DFT results

At the r2SCAN level, Fe$_{2}$Co$_{3}$Ni$_{3}$ [P4mm] shows a net magnetization of 1.64 Bohr magnetons per atom.

According to PBEsol, AgCuS [P4/nmm] (+2.4% biaxial strain in the (100) plane) (remark: doubtful) has an average DOS within approximately ±0.2 eV of the Fermi level of 0.087 states/eV per atom.

According to PET-OMat-S (machine-learned potential), AlGaMgO4 [R3m] (at 9 GPa) has a cell volume per atom of 10.1 Å³ per atom.

According to PBE, a sheet of cadmium chloride has an ionisation energy of 8.03 eV.

According to r2SCAN, CaHgBiF [P4/nmm] (on the lattice of CaCdBiF) has an average DOS within approximately ±0.2 eV of the Fermi level of 0.119 states/eV per atom.

At the rev-vdW-DF2 level, W$_{3}$MoSe$_{4}$Te$_{4}$ [Pm] (-1.2% uniaxial strain along [100]) shows an a-axis lattice constant of 5.831 Å, a unit-cell parameter b of 3.427 Å, a unit-cell parameter c of 13.84 Å, a density of 8.854 g/cm³, a mean nearest-neighbour distance of 2.600 Å and a minimum distance from Se to its nearest neighbors of 2.533 Å.

According to MACE-MPA-0 (machine-learned potential), HfGeSi2O8 [I-4m2] has a cell volume per atom of 10.3 Å³ per atom.

At the LDA+U level, a sheet of CoNiBr$_{4}$ (+1.5% biaxial strain in its plane) shows a net magnetization of 0.83 Bohr magnetons per atom.

At the RPBE level, chalcopyrite copper indium diselenide [I-42d] shows a cell volume per atom of 27.5 Å³ per atom. Experiment gives CuInSe2 (I-42d) a volume of 24.26 Å³/atom (diffraction).

According to PBE+D4, ordered In$_{0.5}$Ga$_{0.5}$N [P-4m2] (+1% uniaxial strain along [110]) has a cell volume per atom of 13.5 Å³ per atom.

According to PBEsol, MgZn2O3 [P3m1] (+0.75% biaxial strain in the (0001) plane) has a cell volume per atom of 11.9 Å³ per atom.

At the r2SCAN level, spinel Y$_{2}$CdS$_{4}$ shows a CBM effective mass of 0.26 m₀.

According to PBE+D3(BJ), trigonal selenium (+1.6% biaxial strain in the (10-10) plane) has a strain energy E$_{s}$ of 2.185 meV per atom and an average in-plane stress (tensile positive) of 1.074 GPa.

According to PBEsol, CdLaPd [P-62m] has a cell volume per atom of 23.0 Å³ per atom.

At the SevenNet-l3i5+D3(BJ) (machine-learned potential) level, 39R-SiC [R3m] shows a formation energy per atom of -0.32 eV/atom. Experiment gives SiC (phase not stated) a formation enthalpy of -65.3 kJ/mol, or -0.338 eV/atom (298 K).

According to LDA, MgSnS$_{2}$ [P4/nmm] (at 6 GPa) (remark: doubtful: the gap is so narrow that the bands may be inverted) has a CBM effective mass of 0.35 m₀.